PBE+D3(BJ) gives Bi substituting for Te in trigonal Te (space group P3121) (under +1.2% of biaxial strain in the (0001) plane, 1 in 27) a lattice parameter a of 4.367 angstrom, a length of lattice vector c of 5.904 angstrom, an average distance from the dopant site to its 2 nearest neighbors of 2.990 angstrom and a lattice volume change on a per-atom basis of -0.707 %.
DFT-PBE predicts that L12 Pt3Ni (space group Pm-3m) (remark: not the ground state) has a lattice parameter a of 3.873 angstrom, a calculated density of 18.40 g/cm^3, a nearest-neighbor distance averaged over all atoms of 2.739 angstrom and a shortest interatomic distance of 2.739 angstrom.
DFT-PBE predicts that KO4I (space group I41/a) has a lattice parameter a of 5.889 angstrom. In experiments on KO4I (I41/a), a = 5.726, c = 12.607 Å (single crystal, 297 K, single-crystal X-ray diffraction).
DFT-PBE gives substitutional antimony on the tellurium site (Sb_Te) (site 3 of 4) in Zn5HgSe2Te4 (space group P3m1, trigonal) (x_Sb = 25%) a lattice parameter a of 4.244 angstrom, a length of lattice vector c of 21.66 angstrom, an average distance from the dopant site to its 4 nearest neighbors of 2.669 angstrom and a lattice volume change on a per-atom basis of -1.281 %.
PBE+D3(BJ) gives MoSTe (space group P63mc, hexagonal) a lattice parameter a of 3.317 angstrom, a length of lattice vector c of 12.76 angstrom, a calculated density of 6.979 g/cm^3, a nearest-neighbor distance averaged over all atoms of 2.515 angstrom and an average spacing between neighboring layers of 6.382 angstrom.
DFT-PBE gives an isolated sheet of Bi2Te2Se a lattice parameter a of 4.334 angstrom, a nearest-neighbor distance averaged over all atoms of 3.076 angstrom, a thickness between the outermost atoms of 7.282 angstrom and a mean Se–neighbor distance (6 nearest neighbors) of 3.126 angstrom.
DFT-PBEsol predicts that a film with its surfaces parallel to the (001) planes of CsCl (slab thickness of about 14 Å) has a lattice parameter a of 4.879 angstrom, a nearest-neighbor distance averaged over all atoms of 3.409 angstrom and a thickness between the outermost atoms of 10.31 angstrom.
DFT-PBE predicts that Mg2CdZnO4 (space group P4mm) has a lattice parameter a of 3.129 angstrom and a length of lattice vector c of 9.013 angstrom.
DFT-PBEsol predicts that Ni3Al4 (space group C2/m, monoclinic) has a lattice parameter a of 11.29 angstrom, a unit cell dimension b of 3.843 angstrom, a length of lattice vector c of 4.767 angstrom, a calculated density of 4.791 g/cm^3, a nearest-neighbor distance averaged over all atoms of 2.396 angstrom and an interaxial angle β in the conventional cell of 107.8 °.
DFT-PBEsol gives substitutional oxygen on the nitrogen site (O_N) in rock-salt ZrN (space group Fm-3m, cubic) (substitution level 1/16) a lattice parameter a of 4.546 angstrom, an average distance from the dopant site to its 6 nearest neighbors of 2.354 angstrom and a lattice volume change on a per-atom basis of 0.115 %.
DFT-PBEsol gives substitutional carbon on the nitrogen site (C_N) (site 1 of 5) in Sc3InN4 (space group C2/m, monoclinic) (x_C = 6.25%) a lattice parameter a of 11.12 angstrom, a unit cell dimension b of 6.373 angstrom, a length of lattice vector c of 5.576 angstrom, an average distance from the dopant site to its 6 nearest neighbors of 2.274 angstrom and a lattice volume change on a per-atom basis of 0.683 %.
PBE+D3(BJ) gives Nb substituting for W (site 1 of 2) in W2Mo2S5Se3 (space group P3m1) (1 in 6) a lattice parameter a of 3.212 angstrom, a length of lattice vector c of 24.53 angstrom, an average distance from the dopant site to its 6 nearest neighbors of 2.450 angstrom and a lattice volume change on a per-atom basis of 0.191 %.
DFT-PBEsol predicts that an isolated sheet of ZnGeS3 has a lattice parameter a of 3.538 angstrom, a nearest-neighbor distance averaged over all atoms of 2.348 angstrom, a thickness between the outermost atoms of 6.024 angstrom and a mean Ge–neighbor distance (6 nearest neighbors) of 2.453 angstrom.
DFT-PBEsol predicts that Ge2SiN4 (space group R3m, rhombohedral) has a lattice parameter a of 5.709 angstrom and a length of lattice vector c of 13.97 angstrom.
DFT-PBEsol predicts that Mo substituting for Nb in TaNbCo4 (space group F-43m) (1 in 4) has a lattice parameter a of 6.625 angstrom, an average distance from the dopant site to its 16 nearest neighbors of 2.759 angstrom and a lattice volume change on a per-atom basis of -0.610 %.
DFT-PBEsol predicts that KMnFeAs2 (space group Cmme, orthorhombic) has a lattice parameter a of 5.169 angstrom, a unit cell dimension b of 14.31 angstrom, a length of lattice vector c of 5.176 angstrom, a calculated density of 5.200 g/cm^3, a nearest-neighbor distance averaged over all atoms of 2.548 angstrom and a mean K–neighbor distance (20 nearest neighbors) of 3.668 angstrom.
DFT-PBE gives hexagonal FeGe a lattice parameter a of 4.969 angstrom, a length of lattice vector c of 4.058 angstrom, a calculated density of 7.376 g/cm^3, a nearest-neighbor distance averaged over all atoms of 2.485 angstrom and a shortest interatomic distance of 2.485 angstrom. In experiments on it, a = 4.983, c = 4.049 Å (B35 (CoSn-type) kagome, above CDW transition, single crystal, 150 K, synchrotron single-crystal XRD).
DFT-PBE gives half-Heusler LaPtBi a lattice parameter a of 6.972 angstrom, a calculated density of 10.64 g/cm^3, a nearest-neighbor distance averaged over all atoms of 3.019 angstrom and a mean La–neighbor distance (4 nearest neighbors) of 3.019 angstrom. In experiments on it, a = 6.867 Å.
PBE+D3(BJ) gives Br substituting for Se (site 1 of 3) in PdTeSe (space group P3m1) (1 in 12) a lattice parameter a of 3.920 angstrom, a length of lattice vector c of 14.70 angstrom, an average distance from the dopant site to its 3 nearest neighbors of 2.706 angstrom and a lattice volume change on a per-atom basis of 0.874 %.
DFT-PBE gives Cs2NO8I (space group I-4m2) a lattice parameter a of 5.913 angstrom, a calculated density of 3.350 g/cm^3, a nearest-neighbor distance averaged over all atoms of 1.873 angstrom and a mean Cs–neighbor distance (4 nearest neighbors) of 3.282 angstrom.
DFT (r2SCAN) gives substitutional molybdenum on the titanium site (Mo_Ti) in ZrTiSi4 (space group Amm2, orthorhombic) (substitution level 1/5) a lattice parameter a of 3.613 angstrom, a unit cell dimension b of 3.599 angstrom, a length of lattice vector c of 14.23 angstrom, an average distance from the dopant site to its 10 nearest neighbors of 2.676 angstrom and a lattice volume change on a per-atom basis of -0.380 %.
DFT-PBE gives Al2PSb (space group P3m1, trigonal) a lattice parameter a of 4.129 angstrom, a length of lattice vector c of 6.825 angstrom, a calculated density of 3.406 g/cm^3, a nearest-neighbor distance averaged over all atoms of 2.470 angstrom and a mean P–neighbor distance (4 nearest neighbors) of 2.459 angstrom.
DFT (r2SCAN) gives Cd2SSe (space group R-3m, rhombohedral) a lattice parameter a of 3.946 angstrom and a length of lattice vector c of 19.33 angstrom.
DFT-PBEsol predicts that substitutional gallium on the aluminum site (Ga_Al) in Al2Cu (space group Immm, orthorhombic) (substitution level 1/18) has a lattice parameter a of 2.803 angstrom, a unit cell dimension b of 3.765 angstrom, a length of lattice vector c of 8.129 angstrom, an average distance from the dopant site to its 12 nearest neighbors of 2.739 angstrom and a lattice volume change on a per-atom basis of 0.030 %.